| compound | space group | lab value | method | remark | computed band gap [eV] |
|---|---|---|---|---|---|
| CaWB4 | Pbam | - | r2SCAN meta-GGA | - | 0.00 |
| Hf2AlGe | P21/m | - | r2SCAN meta-GGA | - | 0.00 |
| trigonal strontium rhodium oxide (SrRh2O6) | #162 | - | r2SCAN meta-GGA | - | 0.23 |
| rhombohedral thallium holmium erbium sulfide (Tl4HoEr3S8) | #166 | - | HSE06 hybrid DFT | 4f levels left out | 1.91 |
| monoclinic C13H10NO2P | #5 | - | r2SCAN+rVV10 | - | 3.62 |
| monoclinic Bi2Te2O7 | #12 | - | HSE06 hybrid DFT | - | 3.64 |
| tetragonal Eu(OH)Br·2H2O | #129 | - | HSE06 hybrid DFT | - | 3.37 |
| tetragonal CePd2GeSi | #107 | - | HSE06 hybrid DFT | - | 0.00 |
| monoclinic potassium uranium hafnium sulfide (K2U2HfS6) | #12 | - | HSE06 hybrid DFT | - | 0.48 |
| monoclinic gallium rhodium selenide (GaRhSe3) | #11 | - | HSE06 hybrid DFT | - | 1.44 |
| Cs13Nb2In6As10 | P-1 | - | HSE06 hybrid DFT | - | 0.43 |
| tetragonal copper gold germanide (Cu2Au3Ge) | #123 | - | r2SCAN meta-GGA | - | 0.00 |
| rhombohedral ordered Hf0.25Zr0.75Mn2 | #160 | - | r2SCAN meta-GGA | - | 0.00 |
| cubic Ni4PdPt intermetallic | #216 | - | r2SCAN meta-GGA | - | 0.00 |
| orthorhombic Gd4O4Se3 | #38 | Gd4O4Se3 (C2/m): band gap = 1.46 eV (powder, diffuse reflectance) | HSE06 hybrid DFT | - | 2.06 |
| triclinic CH7N5O3 | #2 | - | HSE06 hybrid DFT | - | 5.20 |
| monoclinic RbNCl | #14 | - | HSE06 hybrid DFT | - | 5.60 |
| rhombohedral yttrium ruthenium oxide (Y3RuO6) | #148 | - | HSE06 hybrid DFT | - | 2.17 |
| orthorhombic manganese iron rhodium germanide (MnFeRhGe) | #31 | - | HSE06 hybrid DFT | - | 0.00 |
| monoclinic Ir(SO4)2 | #12 | - | HSE06 hybrid DFT | - | 1.53 |
| trigonal zinc cobalt manganese fluoride (ZnCoMnF6) | #163 | - | HSE06 hybrid DFT | - | 4.42 |
| RbNa3Ag2Bi2 | Pm | - | HSE06 hybrid DFT | - | 0.65 |
| hexagonal lanthanum rhodium sulfide (LaRhS) | #187 | - | r2SCAN meta-GGA | - | 0.00 |
| Ba2SnP2 | P21/c | - | HSE06 hybrid DFT | - | 0.78 |